Simulation summary

Lu2 Ni2 O7 in #227 / HSE06 / calculated band gap 1.86 eV
2H-VTe2 / r2SCAN+rVV10 / calculated band gap 0.00 eV
Cu2 Na1 O12 Ta4 in #71 / HSE06 / calculated band gap 0.49 eV
ZrCuSiAs-type LaZnAsO / HSE06 / calculated band gap 1.29 eV; vs expt.: band gap = 1.5 eV (tetragonal ZrCuSiAs-type, quoted from earlier work)
NaMg2Mo2O8(OH)·H2O in Cm / HSE06 / calculated band gap 5.76 eV
B1 F1 N2 Sr2 in #62 / HSE06 / calculated band gap 3.63 eV
Ba15 O19 Ru3 in #47 / r2SCAN / calculated band gap 0.00 eV
Al1 Ga1 Sb2 in #122 / HSE06 / calculated band gap 1.39 eV